First-principles data

- YScPb (I4/mmm): PET-OMat-S (machine-learned potential) C44 31.85 GPa
- HT-clinoenstatite magnesium metasilicate, +1% (010) biaxial strain: DFT-PBE strain energy per atom 1.334 meV per atom, average in-plane stress (tensile positive) 2.294 GPa
- Lu4AlNbO10 (Cc): AM05 calculated VBM–CBM gap 3.58 eV
- FeRuNi2 (Fm-3m): DFT (LDA) (remark: not the ground state; doubtful) net spin moment 0.34 μB/atom
- Ca2ZrTiO6 (P4/mmm), constrained to the Sr2ZrTiO6 lattice: SevenNet-l3i5 (machine-learned potential) C44 67.83 GPa
- TiSi2O6 (C2), -1% biaxial strain in the (100) plane: DFT-HSE06 calculated minimum vertical band gap 6.090 eV
- Cu3Te2Se (P-6m2): MACE-MPA-0 (machine-learned potential) lowest q = 0 optical phonon frequency ν_opt (minus sign if imaginary) -58.77 cm⁻¹
- Mn5Co3Pt2 (P4/mmm): DFT-PBEsol net spin moment 2.03 μB/atom
- CaCdAsI (Pmm2), constrained to the CaZnAsI lattice: PBE+SOC calculated VBM–CBM gap 1.20 eV
- YLuCl6, nanosheet: DFT-r2SCAN electron affinity 3.03 eV
- ZrWO5 (I4mm): DFT-PBEsol E_f -2.57 eV/atom
- CrMnP2S6 (C2), +1% biaxial strain in the (001) plane: rev-vdW-DF2 volume per atom 19.1 Å3/atom
- TaWMoS6 (P3m1), -1.5% (0001) biaxial strain: DFT-r2SCAN calculated VBM–CBM gap 0.00 eV
- Pt8Ge3Si (Pmm2): DFT-PBEsol N(E) within ~0.4 eV of EF 0.436 states/eV per atom
- Na4CaTe2Cl2 (I4/mmm): DFT-PBE crystal density 2.951 g cm⁻³, average nearest-neighbor distance 2.841 angstrom, a-axis length 6.152 angstrom, c-axis length 13.62 angstrom, mean Ca-site bond distance (CN = 6) 3.027 angstrom
- GaAlAs2 (P3m1), constrained to the GaAlP2 lattice: DFT-PBEsol (remark: doubtful) static εr 11.9
- kesterite Cu2ZnSnSe4 (I-4), -1.5% biaxial strain in the (001) plane: DFT-r2SCAN perpendicular strain ε⊥ along the (001) normal 1.838 %
- SbVS4 (P-6m2), no spin: PBE+D3(BJ) (remark: doubtful) N(E) within ~0.4 eV of EF 0.609 states/eV per atom
- NaHZr2O5 (Cm): PBE+D3(BJ) E_f -2.66 eV/atom
- PbCd5Se6 (P3m1): HSE06@PBE calculated VBM–CBM gap 1.38 eV
- rock-salt lead selenide (Fm-3m): GW (G₀W₀@LDA) calculated minimum vertical band gap 0.519 eV; vs lab value: smallest direct gap = 0.29 eV (rocksalt, 300 K)
- Fe13Mn3 (P4/mmm), under biaxial strain of +1.5% in the (001) plane, other dimensions fixed: DFT-PBEsol net spin moment 1.92 μB/atom
- α-quartz-type carbon dioxide, P = 7.5 GPa: DFT-PBEsol static εr 7.8; vs lab value: CO2 (Pa-3) at ambient pressure: static permittivity = 2.12 (polycrystal, 96% dense, time-domain reflectometry)
- AgIn2 (I4/mmm), P = 0.5 GPa: SevenNet-0 (machine-learned potential) volume per atom 22.9 Å3/atom; vs lab value: AgIn2 (I4/mcm) at ambient pressure: volume = 22.17 Å³/atom (diffraction)
- silicon carbide (P63mc): DFT-PBEsol volume per atom 10.3 Å3/atom; vs lab value: SiC (R3m): volume = 10.35 Å³/atom (diffraction)
- NaLi3H8N4 (C2): PET-MAD-S 1.6+D3(BJ) (machine-learned potential) lowest q = 0 optical phonon frequency ν_opt (minus sign if imaginary) -76.34 cm⁻¹
- cesium thallium trichloride (Fm-3m), -1% [111] uniaxial strain: PET-OMAD-S (machine-learned potential) volume per atom 33.5 Å3/atom
- Ti4CN3 (R-3m), +1.5% (0001) biaxial strain: DFT-PBEsol perpendicular strain ε⊥ along the (0001) normal -0.939 %
- chromium disulfide, nanosheet: HSEsol ionization energy 6.36 eV
- Hg3S2Se (P3m1): DFT (LDA) (remark: doubtful) volume per atom 25.8 Å3/atom
- CdMg2ZnTe4 (P-42m), +1% [100] uniaxial strain: DFT-PBEsol c-axis length 6.341 angstrom, crystal density 4.745 g cm⁻³, average nearest-neighbor distance 2.705 angstrom, shortest Te–neighbor distance in the first coordination shell 2.653 angstrom, longest Te–neighbour distance in the first coordination sphere 2.812 angstrom, average strain perpendicular to the loading direction -0.395 %
- GeSi3 (Fmm2), -1.5% uniaxial deformation along [001], cell otherwise fixed: DFT-PBEsol strain energy per atom 1.907 meV per atom, stress along the uniaxial loading direction (positive for tension) -1.847 GPa